half-Heusler ZrCoSb by DFT-LDA -> unit cell dimension a 5.974 Å [experiment: a = 6.074 Å (300 K, powder XRD)]
α-BaZn2As2 by revPBE+D3 -> unit cell dimension a 9.839 Å, b-axis lattice constant 4.188 Å, lattice constant c 10.819 Å [experiment: a = 10.01, b = 4.246, c = 10.91 Å (diffraction, on the paper's own axes)]
Ce1 K2 O8 P2 (I41/amd) by rVV10 -> unit cell dimension a 6.913 Å, lattice constant c 17.856 Å [experiment: a = 7.032, c = 16.68 Å (diffraction)]
Cs1 La1 O12 P4 (P21) by vdW-DF2 -> unit cell dimension a 7.372 Å, b-axis lattice constant 9.477 Å, lattice constant c 8.990 Å, crystallographic angle β 99.52 degrees
ErPt3 (Pm-3m) by DFT (PBE) -> unit cell dimension a 4.099 Å [experiment: a = 4.052 Å (X-ray powder diffraction)]
zinc bromide (ZnBr2) (I41/acd) by PBE0 (remark: it relaxed far from the starting structure) -> unit cell dimension a 12.664 Å, lattice constant c 21.322 Å [experiment: a = 11.434, c = 21.8 Å]
HgCr2S4 (Fd-3m) by r2SCAN+D4 -> unit cell dimension a 10.254 Å [experiment: a = 10.206 Å (spinel)]
lanthanum hexaboride (LaB6) (Pm-3m) by LAK -> unit cell dimension a 4.170 Å [experiment: a = 4.156 Å (cubic hexaboride, 300 K, neutron powder diffraction)]
Li3Al2 (R-3m) by BLYP -> unit cell dimension a 4.493 Å, lattice constant c 14.235 Å [experiment: a = 4.482, c = 14.18 Å (powder X-ray diffraction)]
La4Cu6MnS10 (P-1) by rev-vdW-DF2 -> unit cell dimension a 6.528 Å, b-axis lattice constant 7.300 Å, lattice constant c 8.801 Å, angle between the b and c axes 83.36 degrees, crystallographic angle β 74.33 degrees, unit-cell parameter γ 89.86 degrees
Heusler Pd2HfIn by DFT (r2SCAN) -> unit cell dimension a 6.549 Å [experiment: a = 6.534 Å (polycrystal, powder X-ray diffraction)]
Ag5SbS4 (Cmc21) by DFT (r2SCAN) -> unit cell dimension a 7.793 Å, b-axis lattice constant 12.394 Å, lattice constant c 8.803 Å [experiment: a = 7.833, b = 12.458, c = 8.527 Å (single crystal, 293 K, single-crystal X-ray diffraction, on the paper's own axes)]